First-principles data

Pb2Zn3Se5 (space group R3m), at 3 GPa; BEEF-vdW; directionally averaged hole effective mass (harmonic mean): 0.498 mₑ
tetragonal KNaPo (space group P4/nmm); vdW-DF-cx; ΔEf: -0.94 eV atom⁻¹
orthorhombic Fe2Co5 (space group Immm); PBEsol+DMFT; long-time d-shell moment in the paramagnet (maximum over sites): 1.503 μB; largest instantaneous d-shell magnetic moment: 2.264 μB; quasiparticle mass renormalization: 2.415
tetragonal ZnTa2O6 (space group P42/mnm), +1.5% biaxial strain in the (100) plane; TPSS; optical absorption threshold at 10 per micron: 3.558 eV; reflectivity at 589 nm: 18.61 %; refractive index at 589 nm: 2.517; 589 nm extinction coefficient: 0.000; refractive index at 193 nm: 1.573; 193 nm extinction coefficient: 1.302
YAg2Al2 (space group I4/mmm); DFT (LDA); ΔEf: -0.34 eV atom⁻¹
Ru5Al3 (space group Cmmm); DFT-r2SCAN (remark: not the ground state); ρ_calc: 8.966 g/cm^3; mean nearest-neighbour distance: 2.599 Å; cell length a: 5.998 Å; unit-cell edge length b: 8.494 Å; unit-cell parameter c: 4.263 Å; mean first-shell distance ⟨R⟩ for the Ru site: 2.745 Å
AgBC4N4 (space group P-43m), +1.6% uniaxial strain along [001]; DFT (LDA); CBM effective mass: 2.84 mₑ
KGaGeO4 (space group I-4); DFT-HSE06; calculated energy band gap: 3.90 eV
hexagonal MgAuSb (space group P63mc); OFR2; ΔEf: -0.34 eV atom⁻¹
orthorhombic Ti3MoCo2Si3 (space group Amm2), -2% biaxial strain in the (001) plane; DFT-HSE06; mean atomic volume: 13.0 A^3/atom
cubic TaCo (space group Pm-3m), -3% biaxial strain in the (001) plane, other dimensions held; SOGGA (remark: not the ground state); electronic density of states near the Fermi level (within about 0.2 eV): 1.418 states/eV per atom; average band velocity magnitude at EF: 3.760 10⁵ m/s; maximum site-projected spin moment: 0.000 μB; strain-induced change in total energy: 27.98 meV/atom; mean in-plane stress σ∥ (positive = tensile): -11.48 GPa
rhombohedral Fe3Cu4 (space group R3), +1.5% biaxial strain in the (10-10) plane; DFT-r2SCAN; electronic density of states near the Fermi level (within about 0.2 eV): 0.673 states/eV per atom; spin polarization near the Fermi level: -58.15 %; maximum site-projected spin moment: 2.867 μB
NaCl-type InP, +2.4% uniaxial strain along [110]; r²SCAN+D3(BJ) (remark: doubtful); strain-induced change in total energy: 4.156 meV/atom
orthorhombic Fe3Co4Si (space group Cmmm); DFT-r2SCAN; mean atomic volume: 11.2 A^3/atom
tetragonal FeCo2In (space group P4/mmm); DFT (LDA); ΔEf: 0.13 eV atom⁻¹
trigonal GaScN2 (space group P-3m1); HSE06+BSE; n at 589 nm including e–h interaction: 2.703
orthorhombic Zr2ScRh3 (space group Immm); RPA@r²SCAN; ΔEf: -0.84 eV atom⁻¹
tetragonal MnNi2Al3 (space group P4/mmm); PBEsol+DMFT (remark: not the ground state); long-time d-shell moment in the paramagnet (maximum over sites): 2.148 μB; largest instantaneous d-shell magnetic moment: 2.691 μB
tetragonal Li8Zn (space group I4/mmm); PET-OMat-S (machine-learned potential); Voigt–Reuss–Hill shear modulus: 8.59 GPa; E_VRH: 22.02 GPa; c11: 30.46 GPa; c12: 6.53 GPa; c13: 13.46 GPa; c33: 23.75 GPa
rhombohedral Li2SiSeO6 (space group R3), on the lattice of Li2SiTeO6; PBE0+SOC; calculated direct band gap: 5.659 eV
monoclinic Na5NpO6 (space group C2/m), +2.25% biaxial strain in the (100) plane; PBEsol+D3(BJ)+SOC; mean atomic volume: 12.6 A^3/atom [measured: unstrained Na5NpO6 (C2/m): volume = 13.07 Å³/atom (298 K, diffraction)]
orthorhombic TaFe2B (space group Cmcm); DFT-PBEsol; ν (Hill average): 0.256; longitudinal wave velocity of the polycrystalline aggregate: 6.354 km s⁻¹; S-wave velocity of the polycrystalline material: 3.637 km s⁻¹; Debye temperature (elastic): 546.3 K
trigonal Ta2TiSi2C5 (space group P3m1), P3m1 order with 10% unlike pairs; OFR2 (remark: doubtful: it includes the strain energy of another functional's geometry); E_rel (reference: P3m1 ordering, 20% unlike pairs): -1.223 meV/atom
monoclinic Zr2WCr2Mo (space group C2/m); OFR2; mean atomic volume: 16.4 A^3/atom
hexagonal TaFeAs (space group P-62m); PBEsol+SOC; electronic density of states near the Fermi level (within about 0.2 eV): 0.725 states/eV per atom; maximum site-projected spin moment: 0.461 μB; largest absolute orbital contribution to an atom's magnetic moment: 0.037 μB
MgGa6Al (space group P4/mmm); DFT-PBEsol; mean atomic volume: 17.5 A^3/atom
tetragonal Zn2OSe (space group P4/nmm); DFT (LDA) (remark: doubtful: the result may owe much to the strain of another method's geometry); calculated energy band gap: 0.00 eV
tetragonal Pd2AuSn (space group P4/mmm); HSEsol (remark: doubtful: it relaxed to a cell whose proportions differ from the given one's by over 8%); calculated energy band gap: 0.00 eV
LiZn2ScO4 (space group Aem2); evGW@r²SCAN; calculated energy band gap: 5.49 eV
tetragonal Sr4CaCu (space group P4/mmm); DFT-HSE06; lowest zone-center optical phonon frequency (negative if imaginary): 31.03 1/cm
Sr2Pd2Ag (space group Immm); PET-OMAD-S (machine-learned potential); mean atomic volume: 23.5 A^3/atom
orthorhombic HfSiO4 (space group Cmmm), -1.2% biaxial strain in the (010) plane; DFT-HSE06; calculated direct band gap: 3.625 eV; directionally averaged hole effective mass (harmonic mean): 1.623 mₑ; strain-induced change in total energy: 8.197 meV/atom; mean in-plane stress σ∥ (positive = tensile): -10.65 GPa